* VPtNi [Imm2], (010) surface, 7.3 Å film: PBE electronic density of states near the Fermi level (within about 0.2 eV) 1.324 states/eV per atom
* SiGe5P8 [Pm]: PET-OMAD-S (machine-learned potential) highest Γ-point phonon frequency of the simulation cell 472.3 cm^-1
* ScAlN2 [Cm]: PBE (remark: doubtful: it includes the strain energy of another functional's geometry) energy relative to the composition-weighted average of AlN and ScN in their P63mc forms 113.1 meV/atom
* magnesium metasilicate ilmenite(11-20) surface, slab thickness = 7.1 Å: LDA ionization potential (IP) 6.94 eV
* MoRu3(0001) surface [No. 194], slab thickness = 8.6 Å: LDA average nearest-neighbor distance 2.528 angstrom, extent of the slab's atomic coordinates along the surface normal 6.302 angstrom, minimum nearest-neighbour distance 2.519 angstrom
* TiWBSe [No. 187], point defect V_W^{×}, supercell size: 32 atoms: PBEsol electronic density of states near the Fermi level (within about 0.4 eV) 0.353 states/eV per atom
* ordered Ta0.5Nb0.5S2 [No. 8]: PBE+D3(BJ) mean interlayer spacing ⟨d⟩ 5.922 angstrom
* InVC2 [No. 186]: PET-OMat-S (machine-learned potential) stiffness matrix element C44 31.72 GPa
* Na2IrO3 (sodium iridate) [No. 12], point defect V_Na^{×} (site 3 of 3), 36-atom supercell, referenced to the pure elements: r²SCAN (remark: doubtful: it includes the strain energy of another functional's geometry) E_form 2.31 eV
* skippenite (Bi2Se2Te) [No. 166], isolated sheet, N = 3 layers: r2SCAN+rVV10 theoretical energy band gap 0.89 eV [measured: bulk Bi2Se2Te (alloy, R-3m): band gap = 0.25 eV (ARPES at 10-80 K)]
* fluorite-type cobalt disilicide(1 1 1) surface [No. 225], slab thickness = 15.3 Å: r²SCAN electron work function 5.24 eV [measured: CoSi2 (Fm-3m): work function = 4.55 eV (polycrystal)]
* CdMg2ZnSe4 [P-42m]: PBE directionally averaged hole effective mass (harmonic mean) 0.354 m_e, modulus of rigidity (Hill average) 17.95 GPa, VRH-averaged elastic modulus E 47.87 GPa, highest Γ-point phonon frequency of the simulation cell 282.4 cm^-1, energy relative to the composition-weighted average of CdZn3Se4 and CdMg3Se4 in their P-43m forms 5.218 meV/atom, isotropic Poisson ratio (VRH) 0.333